Computed values

KLaHf2Se6 (P4/mmm), at 8 GPa | GGA-PBE | volume change -9.642 %
Mg2ZnCd3SSe5 (P3m1) | HSE | calculated Eg (direct) 1.882 eV
cubic K2PtBr6 (Fm-3m) | GLLB-SC | CBM effective mass 0.50 m0
Si8C7Ge (Pm), -1% biaxial strain in the (001) plane | GGA-PBE | d_max from Ge to its first coordination shell 2.254 Å | lattice strain perpendicular to the (001) planes 0.305 %
Cd2SSe, two-dimensional (2D) nanosheet | MACE-MPA-0 (machine-learned potential) | average in-plane Young's modulus of the sheet 50.90 N/m
Na3Cu5O4 (Cm), biaxially strained by -1.6% in the (001) plane | GGA-PBEsol | calculated band gap Eg 0.83 eV
HgMgS2 (P3m1) | GGA-PBE | ΔHf -0.80 eV atom⁻¹
Hg2ZnSe3 (I-4m2) | Stillinger-Weber (force field) (remark: without LO-TO splitting) | ω_max(Γ) 305 cm⁻¹
In3CuS3Te2 (P-62m) | PET-OMAD-S (machine-learned potential) | atomic volume 32.9 Å^3/atom
K4CuAgP2 (C2/m) | HSE | calculated band gap Eg 1.70 eV
cubic caesium lead iodide, at 3 GPa | PET-MAD-S 1.6+D3(BJ) (machine-learned potential) | atomic volume 43.8 Å^3/atom [expt.: CsPbI3 (Pnma) at ambient pressure: volume = 44.39 Å³/atom (293 K, diffraction)]
Ag3Cu3AlSn (Pm), biaxially strained by +2.4% in the (001) plane | GGA-PBE | DOS within ~0.2 eV of EF 0.286 states/eV per atom
Ga2TeSe (P3m1) | LDA | stiffness matrix element C33 32.10 GPa | stiffness matrix element C44 12.09 GPa | polycrystalline Poisson's ratio ν (Hill average) 0.240
SnZn3O4 (P3m1) | MACE-MPA-0 (machine-learned potential) | atomic volume 13.8 Å^3/atom
AgCuAl2 (P4/mmm), in the NiCuAl2 lattice | LDA | DOS within ~0.2 eV of EF 0.304 states/eV per atom | mean Fermi velocity ⟨vF⟩ 7.179 10⁵ m/s
Li2CuP (Fm-3m) | vdW-DF-cx (remark: doubtful: the cell is unstable against strain in DFT) | stiffness matrix element C11 29.73 GPa | stiffness matrix element C12 74.03 GPa | stiffness matrix element C44 73.67 GPa